Computed values

Task: estimate the r2SCAN+D3(BJ)-ATM result for La2Hf2O7 (space group C2/m).
Answer: volume 18 Å³/atom

Q: What does PBEsol+SOC give for CsCl-type ScPt?
A: The density of states within about 0.2 eV of the Fermi level is 0.625 states/eV per atom and the mean Fermi velocity is 6.507 10⁵ m/s.

Q: What does SevenNet-0 (machine-learned potential) give for AgNaSn2Br6 (space group R3) (on the lattice of AgNaSn2Cl6)?
A: The lowest optical phonon at the zone centre (negative if imaginary) is 21.97 cm⁻¹.

Q: What does HSE06 give for V2WTi (space group Fm-3m) (P = 3 GPa) (remark: without LO-TO splitting)?
A: The highest zone-center phonon is 255 cm-1.

Q: What does GW (G₀W₀@PBE) give for PbSnO3 (lead metastannate) (space group R-3c)?
A: The calculated band gap is 3.0 eV.
Experiment gives PbSnO3 (Fd-3m) a band gap of 2.8 eV (powder, UV-vis diffuse reflectance).

Q: What does LDA give for BaGaBi (space group P3m1)?
A: The bulk modulus is 40 GPa.

Q: What does r²SCAN give for LiIrSe2 (space group R-3m) (remark: without LO-TO splitting)?
A: The highest zone-center phonon is 209 cm-1.

Q: What does HSE06 give for MgCuPd2 (space group P4/mmm) (on the lattice of MgPtPd2)?
A: The calculated band gap is 0.0 eV.

Task: estimate the AM05 result for Au2AgZn (space group P4/mmm).
Answer: lowest optical phonon at the zone centre (negative if imaginary) 68.04 cm⁻¹

Task: estimate the SevenNet-0 (machine-learned potential) result for Ca7LaZn2 (space group Amm2).
Answer: shear modulus (Hill average) 9.15 GPa, Young's modulus (Hill average) 23.99 GPa, highest zone-centre vibration of the computed cell 151.2 cm⁻¹, energy of mixing from Ca4Zn and La4Zn in the I4/mmm structure 25.22 meV/atom, Poisson's ratio (Hill average) 0.311 and longitudinal speed of sound in a polycrystal 3.566 km/s

Q: What does r2SCAN+D3(BJ) give for LaBr2 (lanthanum dibromide) (space group R3m) (+2.4% biaxial strain in (0001), no Poisson relaxation)?
A: The lowest optical phonon at the zone centre (negative if imaginary) is 62.58 cm⁻¹.

Task: estimate the GGA-PBEsol result for CuGaI4 (space group I-4) (P = 2 GPa).
Answer: lowest optical phonon at the zone centre (negative if imaginary) 48.55 cm⁻¹

Task: estimate the MACE-MPA-0 (machine-learned potential) result for CoAg5 (space group P4/mmm) (remark: without LO-TO splitting).
Answer: highest zone-center phonon 170 cm-1

Q: What does r²SCAN give for Fe5Sn (space group Cmmm)?
A: The formation energy is 0.1 eV/atom.

Task: estimate the HSEsol result for NiO (space group Cmcm).
Answer: magnetic moment 0.0 μB/atom

Task: estimate the PET-OMat-S (machine-learned potential) result for HgCd3Se3Te (space group P3m1) (remark: without LO-TO splitting).
Answer: highest zone-center phonon 175 cm-1